With r2SCAN meta-GGA, we obtain for Sb$_{\mathrm{P}}$ in Ni$_{5}$InP (P4/mmm) (1 in every 4 substituted) an energy of substitution of 2.47 eV.

With DFT-LDA, we obtain for Ag substituting for Mo in MoAl5 (R-3c) (12.5% Ag) a density of states N(E) averaged over approximately E$_{F}$ ± 0.4 eV of 0.320 states/eV per atom.

Calculations on Ca$_{2}$Hf$_{3}$O$_{8}$ (C2/m) with r2SCAN meta-GGA yield an E$_{form}$ of -3.73 eV/atom.

With r²SCAN+SOC, we obtain for ordered LaNi$_{2}$Sb$_{0.5}$As$_{1.5}$ (P-4m2) a density of states N(E) averaged over approximately E$_{F}$ ± 0.4 eV of 0.524 states/eV per atom.

With HSE06 hybrid DFT, we obtain for Al$_{\mathrm{Si}}$ in Ag$_{2}$SiSeTe$_{2}$ (Cm) (1 in every 6 substituted) a computed largest energy gap near the Fermi level of 1.046 eV and a computed E$_{gap}$ (HOMO-LUMO) of 0.000 eV.

Calculations on Ga$_{\mathrm{Al}}$ (site 1 of 3) in Sr$_{4}$CaAl$_{9}$ (R-3m) (3.7% Ga-doped) with r2SCAN meta-GGA yield a length of lattice vector a of 5.803 Å, a lattice parameter c of 35.66 Å, an average bond length at the dopant site (6 nearest neighbors) of 2.924 Å and a per-atom volume change ΔV/V$_{0}$ of -0.327 %.

Calculations on Bi substituting for S (site 1 of 4) in Nb2MoVS8 (Imm2) (1 in 16) with DFT-LDA yield a density of states N(E) averaged over approximately E$_{F}$ ± 0.4 eV of 0.642 states/eV per atom.

With HSE03, we obtain for Zr$_{\mathrm{Hf}}$ (next to 6 N) in Hf$_{2}$Nb$_{2}$CN$_{3}$ (P4/mmm) (1 in every 8 substituted) a density of states N(E) averaged over approximately E$_{F}$ ± 0.4 eV of 0.363 states/eV per atom.

With GGA-PBEsol, we obtain for neutral V$_{\mathrm{Sr}}$ (8-fold site) in Sr$_{2}$NiGe$_{2}$ (C2/m) (calculated in a cell of 30 atoms) a density of states N(E) averaged over approximately E$_{F}$ ± 0.4 eV of 0.649 states/eV per atom.

Calculations on MnIn$_{2}$SnO$_{6}$ (R3) with r2SCAN meta-GGA yield a density of states N(E) averaged over approximately E$_{F}$ ± 0.4 eV of 0.175 states/eV per atom, a DOS spin polarization near E$_{F}$ of 99.12 % and a highest spin magnetic moment among all atomic sites of 4.332 μB.

Calculations on the (001) surface of ScAgTe2 (P-421m) (4.6 Å film) with DFT-LDA (remark: doubtful: it includes the strain energy of another functional's geometry) yield a surface energy σ of 0.30 J/m2.

Calculations on HfZr$_{4}$C$_{4}$ (I4/m) with HSE06 hybrid DFT yield a density of states N(E) averaged over approximately E$_{F}$ ± 0.2 eV of 0.216 states/eV per atom.

With PET-OMat-S (machine-learned potential), we obtain for HfNb$_{2}$CN$_{2}$ (I4mm) a B$_{0}$ of 268 GPa.

Calculations on the (010) surface plane of PtSbAs (P2$_{1}$/c) (d$_{slab}$ = 9.4 Å) with GGA-PBEsol yield a density of states N(E) averaged over approximately E$_{F}$ ± 0.2 eV of 0.465 states/eV per atom.

As measured, YNiGa2 (Cmcm) has a volume of 17.18 Å³/atom (diffraction). With MACE-MPA-0 (machine-learned potential), we obtain for YNiGa$_{2}$ (Cmcm) a cell volume per atom of 17.4 Å³/atom.

With HSEsol, we obtain for a (11-20)-cut slab of ScPdSi (thickness ≈ 11 Å, indices referred to the ordered cell, Ni substituted for the outermost Pd) a workfunction of 4.22 eV.